Calculated properties

At the HSE06+D3 level, C6Al2Cl10N2S4 [P-1, triclinic] (-1% axial strain in the [001] direction) shows a calculated smallest direct gap of 1.496 eV.

At the DFT-HSE06 level, ordered CdS0.4Se0.6 [I4/mmm, tetragonal] shows a calculated smallest direct gap of 1.467 eV.

At the DFT-HSE06 level, Sr3MgFe2O9 [P-3m1] (-3% biaxial strain in the (0001) plane) shows a calculated smallest direct gap of 1.900 eV and a largest spin moment on one atom of 2.709 μB.

At the DD-RSH-CAM level, Hf3SiO8 [I-42m, tetragonal] shows a calculated smallest direct gap of 7.977 eV.

At the HSE06@PBE level, ordered In0.5Al0.5P0.5As0.5 [Pmm2, orthorhombic] (P = 6 GPa) shows a calculated smallest direct gap of 2.161 eV.

According to GW (G0W0 from PBE), RbCaH3 (rubidium calcium hydride) [Pm-3m, cubic] (under biaxial strain of +2.4% in the (001) plane) has a calculated smallest direct gap of 5.859 eV.

At the GW (G0W0 from r2SCAN) level, Ba3V2O8 [R-3m] (-1% biaxial strain in the (0001) plane) shows a calculated smallest direct gap of 6.489 eV. Experimentally, unstrained Ba3V2O8 (R-3m) has a band gap of 3.8 eV (powder, diffuse reflectance).

At the DFT-HSE06 level, Au5PS4Cl2 [Cm, monoclinic] (keeping the Ag5PS4Cl2 lattice) shows a calculated smallest direct gap of 2.057 eV.

At the DFT-r2SCAN level, ordered SnMgS0.5Se1.5 [P3m1, trigonal] shows a calculated smallest direct gap of 1.502 eV.

According to mBJ, C4H7I2NS2 [Cc, monoclinic] (P = 2.5 GPa) has a calculated smallest direct gap of 2.741 eV.

According to DFT-PBEsol, Ga2Al4P3As3 [Pm] (-1.5% biaxial strain in the (001) plane, other dimensions held) has a calculated smallest direct gap of 1.162 eV.

At the HSE06+D3 level, C7H3F2As [P21/m, monoclinic] (P = 2 GPa) shows a calculated smallest direct gap of 3.135 eV.

According to CAM-B3LYP, In4AlP4As [R3m] (remark: doubtful: the k-mesh, or the interpolation on it, may be too coarse) has a calculated smallest direct gap of 4.582 eV.

At the r2SCAN+D3(BJ)-ATM level, C3H5N9 [P-1, triclinic] shows a calculated smallest direct gap of 3.677 eV.

At the r2SCAN+D3(BJ) level, C20H14N4 [P-1, triclinic] shows a calculated smallest direct gap of 2.200 eV.

According to DFT-HSE06, cubic Ba2BiTaO6 [Fm-3m, cubic] (P = 2.5 GPa) has a calculated smallest direct gap of 3.651 eV and a hole mass (harmonic mean over directions) of 0.345 m_e. When Ba2BiTaO6 (R-3) is measured, the band gap is 3.2 eV (film, 40 nm, optical absorption).

According to LC-ωPBE, LuScCu2O2Se2 [P4mm, tetragonal] (P = 20 GPa) has a calculated smallest direct gap of 7.915 eV.

According to DFT-HSE06, BeCdHgSe3 [P3m1] (-1% biaxial strain in the (0001) plane) has a calculated smallest direct gap of 1.177 eV, a hole mass (harmonic mean over directions) of 0.272 m_e, an energy relative to the unstrained cell of 1.509 meV/atom and a mean in-plane stress, positive in tension of -0.890 GPa.

According to DFT (LDA), SiC2N4 [Pn-3m, cubic] (under biaxial strain of +3.6% in the (111) plane) has a calculated smallest direct gap of 4.127 eV.

At the DFT-HSE06 level, Ti2SnPtS8 [P3m1] (-1.6% biaxial strain in the (0001) plane) shows a calculated smallest direct gap of 1.233 eV.

At the N12-SX level, CaPb2Te3 [P-3m1, trigonal] shows a calculated smallest direct gap of 1.660 eV.

At the vdW-DF-C09 level, SnSb2Te4 [R-3m, rhombohedral] (+0.75% axial strain in the [1-100] direction) shows a calculated smallest direct gap of 0.246 eV.

At the PBEsol0 level, LiHgSeH [R-3m, rhombohedral] shows a calculated smallest direct gap of 2.303 eV.

According to DD-RSH-CAM, YbYO4 [Cm, monoclinic] (remark: 4f levels left out) has a calculated smallest direct gap of 7.611 eV.